Computed values

Al3BP4 [R3m] | HSE06 | theoretical electronic band gap 1.90 eV
1T-niobium(IV) selenide | r2SCAN+D3(BJ) | mean atomic volume 21.8 Å³/atom [experimental value: NbSe2 (P-6m2): volume 21.56 Å³/atom (diffraction)]